Simulation summary

We ran r2SCAN on PaMn2 (space group Fd-3m) and found that its mean ε2 of the transitions between bands from 800 to 2500 nm is 63.1, its mean absorption of a small sphere in water from 700 to 1350 nm is 2.5 μm² per μm³ and its mean absorption of a small sphere in water from 400 to 700 nm is 9.9 μm² per μm³.
We ran r2SCAN+rVV10 on rhombohedral sodium neodymium chloride (Na3NdCl6) (space group R3) and found that its formation energy is -2.35 eV/atom.
We ran r2SCAN on monoclinic magnesium aluminum hafnium nitride (MgAl4HfN6) (space group Cm) and found that its static dielectric constant is 9.4.
We ran r2SCAN on Ca4Ta3NbN8 (space group P2/m) and found that its volume is 12.1 Å³/atom.
When the (010) surface of Sr2ZnAs2 (space group Ibam) is calculated with r2SCAN+rVV10, the ionization energy is 3.16 eV.
We ran r2SCAN+rVV10 on monoclinic tin niobium telluride (SnNb2Te4) (space group P2_1/c) and found that its bulk modulus is 38 GPa.
We ran r2SCAN on orthorhombic titanium nickel hydride (TiNiH3) (space group Cmcm) and found that its formation energy is -0.35 eV/atom.
When a (10-14)-oriented surface of rhombohedral thorium vanadium nitride (ThVN3) (space group R3c) is calculated with r2SCAN, the surface energy is 1.43 J/m2.
We ran r2SCAN on trigonal KLi2Ba4Fe2H15 (space group P-3m1) and found that its shear modulus is 25 GPa and its Young's modulus is 61 GPa.
When triclinic Fr2Si4O9 (space group P-1) (temperature: 300) is calculated with HSE06, the lattice thermal conductivity along c at 300 K by the Boltzmann equation in HSE06 is 0.93 W/(m K).
We ran r2SCAN+rVV10 on tetragonal Li-Al-Sn compound LiAlSn3 (space group P-4m2) and found that its volume is 27.2 Å³/atom.
We ran r2SCAN+U+rVV10 on monoclinic copper nickel oxide (CuNi2O3) (space group C2/m) and found that its bulk modulus is 196 GPa.
When monoclinic K2LiAsO4 (space group P2_1/c) is calculated with PBEsol, the calculated least direct gap is 3.77 eV.
When monoclinic InSb2Se4I (space group C2/m) is calculated with r2SCAN, the electronic permittivity is 11.14, the lowest optical vibration at Γ is 32 cm⁻¹, the highest vibration at Γ, with the longitudinal shift is 203 cm⁻¹ and the mean frequency of the polar vibrations is 44 cm⁻¹.
When triclinic Pt9AuAs2Se6 (10-2) (space group P1) is calculated with PBEsol, the surface energy is 0.86 J/m2.
When Mg3GeSb4(BF4)4F18 (space group P1) is calculated with r2SCAN+rVV10, the net magnetic moment is 0.00 μB/atom.
When orthorhombic perovskite PrRhO3 is calculated with r2SCAN+rVV10, the shear modulus is 68 GPa and the Young's modulus is 183 GPa.
We ran r2SCAN on tetragonal Al5SiAs4 (space group I-4) and found that its volume is 23.1 Å³/atom.
When the (111) surface of NiIr3 (space group Pm-3m) is calculated with r2SCAN, the work function is 5.33 eV.
When orthorhombic LaSiSb (131) (space group Cmcm) is calculated with r2SCAN, the surface energy is 0.80 J/m2.
We ran r2SCAN on Ag2CdSnTe4 (space group Pc) and found that its net magnetic moment is 0.00 μB/atom.
Experiment gives YCI (C2/m) a volume of 24.03 Å³/atom (diffraction). When monoclinic YCI (space group C2/m) is calculated with r2SCAN+D4, the volume is 24.9 Å³/atom.
When cubic ordered Hg0.75Cd0.25Te (space group P-43m) is calculated with r2SCAN+rVV10, the net magnetic moment is 0.00 μB/atom.
We ran r2SCAN with the gap of HSE06, with independent particles on trigonal Al4Si4C7 (space group P-3m1) and found that its film's extinction coefficient k at 532 nm is 0.00 and its film's refractive index n at 532 nm is 2.70.
When triclinic NbNOF6 (space group P-1) is calculated with r2SCANh, the net magnetic moment is 0.00 μB/atom.
When orthorhombic barium chromium vanadium oxide (BaCr2VO6) (space group Cmc2_1) (temperature: 300, mass of: Ba, mass: 226.0) is calculated with Boltzmann equation in r2SCAN+U, with Ba's mass set to 226, the mean width of the phonons, as a share of their frequency, at 300 K by the Boltzmann equation in r2SCAN+U, with one element's mass changed is 1.35 %, the share of the lattice thermal conductivity that is tunnelling between modes at 300 K by the Boltzmann equation in r2SCAN+U, with one element's mass changed is 4.08 %, the share of the heat-carrying phonons' scattering that is by four-phonon collisions at 300 K by the Boltzmann equation in r2SCAN+U, with one element's mass changed is 5.2 % and the free path beyond which half of the heat is carried at 300 K by the Boltzmann equation in r2SCAN+U, with one element's mass changed is 15.6 nm.
When RaSiO3 (space group Pnma) is calculated with DD-r2SCANH with spin-orbit coupling, the excess of the least direct gap over the band gap by DD-r2SCANH is 0.00 eV.
We ran r2SCAN+rVV10 on KTiAs (space group P4/nmm) and found that its plasma frequency along a is 1.08 eV, its plasma frequency along b is 1.08 eV, its plasma frequency along c is 0.29 eV and its highest plasma frequency of any direction is 1.08 eV.
When tetragonal palladium cadmium antimonide (Pd5Cd5Sb) (space group I4mm) is calculated with r2SCAN+rVV10, the formation energy is -0.39 eV/atom.
We ran BEEF-vdW on monoclinic Ag2Hg2InAsSe6 (space group Cm) and found that its calculated least direct gap is 1.02 eV.
When orthorhombic AgSbTeO6 (space group Pna2_1) is calculated with r2SCAN, the volume is 12.5 Å³/atom.
We ran r2SCAN on CdAl2SnSb4 (space group I-4) (temperature: 300) and found that its lattice thermal conductivity along c at 300 K by the Boltzmann equation in r2SCAN is 10.05 W/(m K).